Calculated properties

According to optB88-vdW, Ca3TaN3 in Cmcm has a formation energy of -1.34 eV per atom.
According to DFT-r2SCAN, rhombohedral Hg7Se4Te3 in No. 160 has a formation energy of -0.08 eV per atom.
At the DFT-PBEsol level, trigonal BeSrPH in No. 156 shows a formation energy of -0.79 eV per atom.
According to DFT-HSE06, HfTa2 in P-62m (remark: doubtful: it includes the strain energy of another functional's geometry) has a formation energy of 0.30 eV per atom.
According to DFT-r2SCAN, Ir2In3 in P-3m1 has a formation energy of -0.23 eV per atom.
According to DFT-r2SCAN, rhombohedral RhNaTe2 in No. 160 has a formation energy of -0.67 eV per atom.
According to DFT-PBEsol, Pt7Au in Fm-3m has a formation energy of 0.03 eV per atom.
At the DFT-PBEsol level, trigonal Al4GaInAs6 in No. 156 shows a formation energy of -0.36 eV per atom.
At the RPA@r2SCAN level, orthorhombic Ga3Ti2B in No. 44 shows a formation energy of -0.19 eV per atom.
According to DFT-HSE06, orthorhombic Al4N2PAs in No. 25 (remark: doubtful: it includes the strain energy of another functional's geometry) has a formation energy of -0.72 eV per atom.
According to DFT-r2SCAN, rhombohedral Co2LiNaO4 in No. 166 (SL with (m, n) = (1, 1)) has a formation energy of -1.67 eV per atom.
According to DFT-r2SCAN, InGa2Al3As4Sb2 in Cm has a formation energy of -0.39 eV per atom.
At the DFT-HSE06 level, rhombohedral CsI3 in No. 166 shows a formation energy of -0.97 eV per atom. Experimentally, CsI3 (Pnma) has a formation enthalpy of -361.9 kJ/mol, or -0.9377 eV/atom (298.15 K, National Bureau of Standards evaluation of measurements).
According to DFT-r2SCAN, Mg4BiAsN6 in Cm has a formation energy of -0.41 eV per atom.
According to DFT-PBEsol, orthorhombic Cd4SSe2Te in No. 25 has a formation energy of -0.52 eV per atom.
According to MACE-MPA-0 (machine-learned potential), hexagonal SnAuLi in No. 194 has a formation energy of -0.44 eV per atom.
According to DFT-PBEsol, tetragonal NiCu3Mo2Ti6 in No. 107 has a formation energy of -0.15 eV per atom.
At the DFT-PBEsol level, triclinic Hg6S2TeSe3 in No. 1 shows a formation energy of -0.19 eV per atom.
According to DFT-r2SCAN, orthorhombic La2MgO4 in No. 74 has a formation energy of -3.29 eV per atom.
According to DFT-PBEsol, rhombohedral Sn3HfS6Se2 in No. 166 has a formation energy of -0.66 eV per atom.
At the DFT-r2SCAN level, triclinic Ag3InAu4Sr4 in No. 1 shows a formation energy of -0.59 eV per atom.
At the DFT-PBEsol level, RbBaAs in F-43m shows a formation energy of -0.70 eV per atom.
According to SG4, Cs2Na2ZrS3Se in P1 (remark: doubtful: it includes the strain energy of another functional's geometry) has a formation energy of -1.25 eV per atom.
At the DFT-PBEsol level, rhombohedral Li2KSb in No. 166 shows a formation energy of -0.56 eV per atom.